{"compound": "MgTa5N6", "space_group": "P6_3/mmc", "method": "r²SCAN", "mean atomic volume [Å3/atom]": 10.6}
{"compound": "BiW2S4Cl3", "space_group": "P312", "method": "r²SCAN", "E_form [eV/atom]": -0.97}
{"compound": "orthorhombic CaHfO3", "method": "r²SCAN+rVV10", "mean atomic volume [Å3/atom]": 12.6}
{"compound": "CuZnSc2AlO6", "space_group": "P2/m", "method": "HSE06", "computed energy gap [eV]": 3.57}
{"compound": "LiZnAlS3", "space_group": "Cmc21", "method": "r²SCAN+rVV10", "magnetic moment per atom [μB/atom]": 0.00}
{"compound": "(101) YMnB2 surface", "space_group": "Pnma", "method": "r²SCAN", "γ_surf [J/m²]": 1.53}
{"compound": "BaAu2O4", "space_group": "I41/a", "method": "r²SCAN", "crystal density [g/cm3]": 9.19, "energy relative to competing phases [meV/atom]": -227, "cohesive energy [eV/atom]": 4.11}
{"compound": "(210) CdZnAs4 surface", "space_group": "P2_1/c", "method": "r²SCAN", "γ_surf [J/m²]": 0.45}
{"compound": "Li15GdCO7", "space_group": "Cm", "method": "r²SCAN", "E_form [eV/atom]": -1.57}
{"compound": "Hf3AlC2", "space_group": "P-3m1", "method": "r²SCAN", "shear modulus [GPa]": 132, "Young's modulus E [GPa]": 315}
{"compound": "Sr2Nb5O9", "space_group": "P4/mmm", "method": "r²SCAN", "crystal density [g/cm3]": 6.28, "energy relative to competing phases [meV/atom]": 17, "cohesive energy [eV/atom]": 6.62, "Fermi-level density of states [per eV per atom]": 0.15}
{"compound": "Mg11InSe8S4", "space_group": "P1", "system": "no spin", "method": "HSEsol", "E_form [eV/atom]": -1.35}
{"compound": "Mo2Te3S", "space_group": "P-6m2", "method": "r²SCAN+rVV10", "E_form [eV/atom]": -0.41}
{"compound": "Mg31Zn8RuO40", "space_group": "P4/m", "method": "HSE06", "computed electronic band gap E_g with SOC included [eV]": 2.84}
{"compound": "LiPb4GdTh6Cl36", "space_group": "P-3", "method": "r²SCAN+rVV10", "bulk modulus [GPa]": 20}
{"compound": "ScHfGe4", "space_group": "C2/m", "method": "r²SCAN", "E_form [eV/atom]": -0.55}
{"compound": "Zr2SnO5", "space_group": "C2/c", "method": "HSE06", "magnetic moment per atom [μB/atom]": 0.00}
{"compound": "Pr4YPt2Bi", "space_group": "I4/mcm", "method": "r²SCAN", "E_form [eV/atom]": -0.96}
{"compound": "(211) ScRu2Ga surface", "space_group": "P4/mmm", "method": "r²SCAN", "work function φ [eV]": 4.02}
{"compound": "Ca3Y2Si3O12", "space_group": "I4_1/acd", "method": "r²SCAN", "crystal density [g/cm3]": 3.97, "energy relative to competing phases [meV/atom]": 52, "cohesive energy [eV/atom]": 6.53}
{"compound": "Rh3Cd2P", "space_group": "P4_132", "method": "r²SCAN", "mean atomic volume [Å3/atom]": 15.5}
{"compound": "PtAg2", "space_group": "Cmcm", "method": "r²SCAN+rVV10", "E_form [eV/atom]": 0.00}
{"compound": "NdTbGaAlO6", "space_group": "P-1", "method": "r²SCAN", "remark": "4f levels left out", "computed energy gap [eV]": 5.78}
{"compound": "RbSr4BiCu2O8", "space_group": "P-1", "method": "r²SCAN", "largest site-resolved magnetic moment [Bohr magnetons]": 0.45, "magnetic polarization J [T]": 0.00, "ferromagnetic stabilization energy relative to the lowest competing magnetic order [meV per magnetic atom]": -60}
{"compound": "Ag47InS24", "space_group": "Amm2", "method": "r²SCANh", "crystal density [g/cm3]": 6.68}
{"compound": "HfPt5Ga", "space_group": "P4/mmm", "method": "r²SCAN", "shear modulus [GPa]": 92, "Young's modulus E [GPa]": 242}
{"compound": "C40 NbSi2", "space_group": "P6222", "system": "(22-43) surface", "method": "r²SCAN", "γ_surf [J/m²]": 2.16}
{"compound": "K6MnSe4", "space_group": "P63mc", "experimental value": "volume 32.69 Å³/atom (diffraction)", "method": "r²SCAN+rVV10", "mean atomic volume [Å3/atom]": 32.1}
{"compound": "Bi2SbSe3", "space_group": "P-3m1", "method": "r²SCAN+rVV10", "crystal density [g/cm3]": 7.27, "energy relative to competing phases [meV/atom]": 5, "cohesive energy [eV/atom]": 3.03, "Fermi-level density of states [per eV per atom]": 0.04}
{"compound": "Co5Ni3B4", "space_group": "Amm2", "method": "r²SCAN", "mean atomic volume [Å3/atom]": 8.6}
{"compound": "Fe2CoGe", "space_group": "Cmcm", "experimental value": "Fe2CoGe (F-43m): saturation moment per atom 1.25 μB (polycrystal, 5 K, SQUID magnetometry at 5 T)", "method": "r²SCAN", "largest site-resolved magnetic moment [Bohr magnetons]": 2.80, "magnetic polarization J [T]": 1.70, "abs((N_↑ − N_↓)/(N_↑ + N_↓)) at E_F [%]": 42}
{"compound": "NaV2O4F", "space_group": "Pmmn", "method": "HSE06", "E_form [eV/atom]": -2.66}